Calculated properties

LDA (VWN) predicts that PuPt (space group Pm3̄m, cubic) (remark: doubtful: it includes the strain energy of another functional's geometry) has an E − E(Cmcm) of 43.40 meV per atom.
SevenNet-l3i5 (machine-learned potential) predicts that Y₃O (space group P6₃22, hexagonal) has an average volume per atom of 22.0 Å3/atom.
HSE06+D3 gives carbon monoxide (space group Pnma, orthorhombic) (under 0.5 GPa pressure) (remark: doubtful) a hole effective mass (harmonic mean over directions) of 4.541 m₀.
r2SCAN+rVV10 predicts that MnCrF6 (space group R-3) (on the lattice of CdCrF6) has a theoretical energy band gap of 0.00 eV.
r2SCAN gives Y₃PS₂ (space group C2/m, monoclinic) (Immm ordered phase) an average volume per atom of 21.7 Å3/atom.
PBEsol gives Sr4PBiSe (space group I4mm) (remark: without LO-TO splitting) a highest phonon wavenumber at q = 0 (without LO–TO splitting) of 272 cm^-1.
Experimentally, PbO2 (β, P42/mnm) at ambient pressure has an optical gap of 1.7 eV. r2SCAN predicts that fluorite-type lead(IV) oxide (under 4.5 GPa pressure) has a theoretical energy band gap of 0.00 eV.
SevenNet-0 (machine-learned potential) predicts that magnesium gallium oxide (space group R3m, rhombohedral) has a ΔEf of -2.15 eV/atom.
r2SCAN+rVV10 gives AlGeSb (space group P-3m1) a theoretical energy band gap of 0.00 eV.
HSE06 gives Pd4Ag2AlZn (space group P4/mmm) a lowest q = 0 optical phonon frequency ν_opt (minus sign if imaginary) of 99.56 cm^-1.
Experimentally, CuGeO3 (Pmma) has a volume of 11.95 Å³/atom (diffraction). PBEsol predicts that copper metagermanate (space group R3c, rhombohedral) has an average volume per atom of 9.6 Å3/atom.
AK13 predicts that Ba₂CuSi₂O₇ (space group P4̄2₁m, tetragonal) (under 4 GPa pressure) has a largest atomic spin magnetic moment of 0.684 μ_B.